Computed values

monoclinic MgZn2CdO4 [Pm, No. 6] | GGA-PBEsol | lattice constant a: 5.356 Å | lattice constant b: 3.315 Å | lattice constant c: 5.798 Å | density: 5.346 g/cm³ | mean distance to the nearest neighbour: 1.992 Å | β of the conventional cell: 90.64 °
orthorhombic Ta2O5 [Cmmm, No. 65] | HSE06@PBE | calculated smallest direct gap: 4.528 eV; vs experiment: Ta2O5 (Amm2): band gap = 4.0 eV (powder, diffuse reflectance)
orthorhombic LiNO2 [Imm2, No. 44] | PBEsol+D3 | calculated smallest direct gap: 2.057 eV
trigonal BaMg2Bi2 [P-3m1, No. 164], same cell size and shape as BaMg2Sb2 | MACE-MPA-0 (machine-learned potential) | shear modulus (Hill average): 22.29 GPa | Young's modulus (Hill average): 57.49 GPa | elastic constant C11: 75.36 GPa | elastic constant C12: 30.98 GPa | elastic constant C13: 33.21 GPa | elastic constant C33: 65.40 GPa
trigonal Ga4TeSe2S [P3m1, No. 156] | PBEsol+D3(BJ) | volume: 23.8 Å³/atom
monoclinic Nb2TiVO8 [C2/m, No. 12] | GGA-PBEsol | density of states within about 0.4 eV of the Fermi level: 0.469 states/eV per atom | spin polarisation near the Fermi level: 52.84 % | largest spin moment on one atom: 1.649 μB
orthorhombic Hf2Ti3N5 [Immm, No. 71], biaxial ε_∥ = -1.6%, (001) plane | r²SCAN | longest distance from Hf to its first shell of neighbours: 2.249 Å | strain normal to the (001) plane: 1.066 %
L12 Fe3Pt [Pm-3m, No. 221], pressurized to 9 GPa | MACE-MPA-0 (machine-learned potential) (remark: without LO-TO splitting) | top optical phonon: 235 cm-1
WMoSTe3, atomically thin sheet | HSE | calculated band gap: 1.73 eV
monoclinic Ta2F [C2/m, No. 12] | LAK (remark: doubtful: it includes the strain energy of another functional's geometry) | energy of formation: -0.95 eV/atom
rhombohedral Al3InO6 [R3, No. 146], same cell size and shape as Al3GaO6 | GGA-PBEsol | mean distance to the nearest neighbour: 1.855 Å | mean distance from the In site to its 6 nearest neighbours: 2.136 Å
trigonal ScInAlN3 [P3m1, No. 156], same cell size and shape as ScInGaN3 | DFT-LDA | calculated smallest direct gap: 2.251 eV